DFT results

At the r2SCAN+U+rVV10 level, trirutile CuTa2O6 shows a mean atomic volume of 11.3 Å^3/atom.
At the hybrid DFT (HSE06) level, ordered Mg0.7Zn0.3O (space group Cmmm) shows a mean atomic volume of 9.4 Å^3/atom.
According to r2SCAN+rVV10, InNbMoO7 (space group P-3) has a mean atomic volume of 14.1 Å^3/atom.
At the DFT-PBEsol level, Li4CaW3O12 (space group P2/c) shows a mean atomic volume of 10.8 Å^3/atom.
According to DFT (r2SCAN), Hf2Pb2B (space group R-3m) has a mean atomic volume of 21.4 Å^3/atom.
According to DFT (r2SCAN), LiNb12C9O6 (space group P-31m) has a mean atomic volume of 11.8 Å^3/atom.
At the DFT (r2SCAN) level, Ca3PN (space group Pnma) shows a mean atomic volume of 20.9 Å^3/atom. Measurements on Ca3PN (Pm-3m) find a volume of 21.16 Å³/atom (diffraction).
At the DFT (r2SCAN) level, ScMg2Rh2 (space group I4/mmm) shows a mean atomic volume of 16.8 Å^3/atom.
At the HSEsol level, Sn(SeO4)2 (space group P-3) shows a mean atomic volume of 14.2 Å^3/atom.
According to optB86b-vdW, Ga4Sb3Se4 (space group P312) has a mean atomic volume of 29.5 Å^3/atom.
At the r2SCAN+rVV10 level, Ta11W5Pb (space group P4/nmm) shows a mean atomic volume of 17.9 Å^3/atom.
At the DFT-PBEsol level, Cu9Al (space group Pbcm) shows a mean atomic volume of 11.7 Å^3/atom.